Task: estimate the AMSET (on r2SCAN's bands) result for Al4GaIn3As8 [P-42m] (light: sun, lifetime: 1, gap: HSE06, bands: semilocal).
Answer: mobility of electrons in the cell 1883.4 cm²/(V s) and mobility of holes in the cell 184.4 cm²/(V s)

Task: estimate the DFT (r2SCAN) result for Ni6CuGa [P4/mmm].
Answer: largest atomic moment 0.64 μB, magnetisation 0.39 T, size of the spin polarisation at Fermi level 52 % and lead of parallel spins over the best other order 42 meV per magnetic atom

Task: estimate the DFT (r2SCAN) result for NiMo8Zr18Si [P-6m2].
Answer: formation energy -0.16 eV per atom

Q: What does DFT (r2SCAN) give for a (121) slab of Zn2SiO4 [Imma]?
A: The surface energy is 0.96 J/m².

Task: estimate the r2SCAN+U result for NiTeO4 [P-421m].
Answer: lead of the best altermagnetic order over the best other -7.6 meV per magnetic atom

Q: What does DFT (r2SCAN) give for Li7O2 [I4/mmm] (remark: the magnetic order is undecided)?
A: The largest atomic moment is 0.07 μB, the magnetisation is 0.08 T and the size of the spin polarisation at Fermi level is 9 %.

Q: What does r2SCAN+rVV10 give for ZrPt2Se4 [P2_1/m]?
A: The volume is 20.1 Å³ per atom.

Task: estimate the DFT (r2SCAN) result for a (111) slab of Ni3SiH [Pm-3m] (without spin polarization).
Answer: surface energy 1.43 J/m²

Q: What does DFT (r2SCAN) give for Zn4HfN4 [I213]?
A: The magnetic moment is 0.00 μB per atom.

Task: estimate the DFT (PBEsol) result for NiCa2LiN2 [P4_2/mnm].
Answer: density 3.25 g/cm³, energy above competing phases 41 meV/atom and states at Fermi level 0.70 per eV per atom

Q: What does DFT (r2SCAN) give for CoFe3Sb4 [P2/m]?
A: The magnetic moment is 0.00 μB per atom.

Q: What does DFT (r2SCAN) give for Gd2Ca2O5 [C2/m]?
A: The volume is 15.7 Å³ per atom.

Task: estimate the DFT (r2SCAN) result for VNbO5 [Cm].
Answer: computed band gap 1.84 eV

Q: What does DFT (r2SCAN) give for ZnTi2Te4 [Cm] (remark: the magnetic order is undecided)?
A: The magnetic moment is 0.29 μB per atom.

Q: What does DFT (r2SCAN) give for BiW5Nb4 [P4/m]?
A: The bulk modulus is 223 GPa.

Task: estimate the DFT (r2SCAN) result for IrMg2O4 [Imma].
Answer: energy above competing phases 78 meV/atom

Q: What does DFT (r2SCAN) give for V2OsO6 [P-42_1m]?
A: The bulk modulus is 254 GPa.

Task: estimate the DFT (r2SCAN) result for Al4Mn [Cmcm].
Answer: magnetic moment 0.00 μB per atom

Task: estimate the r2SCAN+rVV10 result for Bi4TeS5 [P2_1/m].
Answer: computed least direct gap 1.49 eV

Q: What does r2SCAN+DMFT at 600 K with a fixed double counting give for Ga7Fe9 [Cmmm] (double counting: fixed, kelvin: 600)?
A: The magnetic ions' share of the states at the poorer edge of the gap by DMFT, taken as 0 if there is no gap or a wide band sets it is 0.00 %.

Q: What does DFT (r2SCAN) give for Ta2Zn2O7 [P-1]?
A: The volume is 11.5 Å³ per atom.

Q: What does r2SCAN+U give for CoZn3O4 [P3m1]?
A: The gain of a spin spiral over the lowest collinear order is 3.4 meV per magnetic atom, the twist of the spin spiral is 741 ° per nm, the period of the spin spiral is 5 Å and the angle from collinear of the spiral's nearest spins that turn is 60 °.

Task: estimate the DFT (r2SCAN) result for GaSrO [R-3m].
Answer: formation energy -1.93 eV per atom

Q: What does DFT (PBEsol) give for Fe3Zr2Si [P6_3/mmc] (remark: the magnetic order is undecided)?
A: The magnetic moment is 0.64 μB per atom.

Q: What does G₀W₀@r2SCAN (with r2SCAN's spin-orbit coupling added) give for Ge5Si3O16 [C2]?
A: The computed least direct gap by G0W0 with spin-orbit coupling is 7.70 eV and the computed excess of the least direct gap over the band gap by G0W0 with spin-orbit coupling is 0.00 eV.

Q: What does DFT (r2SCAN) give for W4Ge3 [P4/mmm]?
A: The formation energy is 0.10 eV per atom.

Task: estimate the HSE06+D3 result for PNO5 [Cc].
Answer: computed band gap 6.30 eV

Q: What does r2SCAN+rVV10 give for WIn3O6 [P-1]?
A: The formation energy is -1.88 eV per atom.

Q: What does B3LYP give for KLa4AlTi2O12 [P4/mmm]?
A: The volume is 14.7 Å³ per atom.

Q: What does PBEsol+DMFT at 600 K with a fixed double counting give for Fe3Nb5 [P4/mmm] (double counting: fixed, bands: pbesol, kelvin: 600)?
A: The magnetic ions' share of the states at the poorer edge of the gap by DMFT, taken as 0 if there is no gap or a wide band sets it is 0.00 %.

Task: estimate the DFT (r2SCAN) result for A15 Nb3Ge [Pm-3n].
Answer: volume 17.0 Å³ per atom
Experimentally, Nb3Ge (Pm-3n) has a volume of 17.25 Å³/atom (diffraction).

Q: What does DFT (r2SCAN) give for Ta12O11 [P4/mmm]?
A: The magnetic moment is 0.00 μB per atom.